Simulation summary

According to PET-OMAD-S+D3(BJ) (machine-learned potential), indium(II) telluride (P6₃/mmc) (remark: without LO-TO splitting) has a highest Γ-point phonon frequency of 209 cm-1.
At the LDA level, D022 niobium trialuminide (I4/mmm) (remark: doubtful: differences from other cells or methods may come from unequal k-meshes, smearings or other settings; without LO-TO splitting) shows a highest Γ-point phonon frequency of 363 cm-1.
In experiments on Si0.5Ge0.5 (diamond-type random alloy, Fd-3m), the highest zone-centre phonon is 490 cm⁻¹ (film, 300 K, Raman scattering). According to LDA, zinc-blende SiGe (F-43m) (remark: without LO-TO splitting) has a highest Γ-point phonon frequency of 412 cm-1.
At the SevenNet-l3i5 (machine-learned potential) level, C11b Hf₂Cu (remark: without LO-TO splitting) shows a highest Γ-point phonon frequency of 154 cm-1.
Experiment gives NbC (Fm-3m) a zone-centre TO phonon of 17 THz, or 567 cm⁻¹ (zone-centre optical mode, TO and LO not distinguished). According to PBE, rock salt columbium carbide (remark: without LO-TO splitting) has a highest Γ-point phonon frequency of 517 cm-1.
At the PET-MAD-S 1.6 (machine-learned potential) level, PbCd₂F₆ (I4/mmm) (remark: without LO-TO splitting) shows a highest Γ-point phonon frequency of 382 cm-1.
At the r2SCAN level, magnesium methanide (Fm-3m) (remark: without LO-TO splitting) shows a highest Γ-point phonon frequency of 419 cm-1.
As measured, InN (F-43m) has a highest zone-centre phonon of 457 cm⁻¹ (film, Raman scattering). At the PET-OMat-S+D3(BJ) (machine-learned potential) level, wurtzite indium mononitride (P6₃mc) (remark: without LO-TO splitting) shows a highest Γ-point phonon frequency of 556 cm-1.
At the GFN1-xTB (tight binding) level, titanium disulphide (P-3m1) (uniaxially strained by -1.2% along [1-100]) (remark: doubtful: it relaxed to a cell whose proportions differ from the given one's by over 8%; without LO-TO splitting) shows a highest Γ-point phonon frequency of 313 cm-1.
Measurements on unstrained TiO2 (rutile, P42/mnm) find a highest zone-centre phonon of 826 cm⁻¹ (B2g, highest Raman-active mode). At the PET-MAD-S 1.6 (machine-learned potential) level, titanium(IV) oxide (Fm-3m) (at the lattice parameters of HfO₂) (remark: without LO-TO splitting) shows a highest Γ-point phonon frequency of 466 cm-1.
According to PBEsol, CsCl-type YZn (remark: without LO-TO splitting) has a highest Γ-point phonon frequency of 149 cm-1.
According to PBE, SnGeSi₆ (P-42m) (external pressure of 2 GPa) (remark: without LO-TO splitting) has a highest Γ-point phonon frequency of 472 cm-1.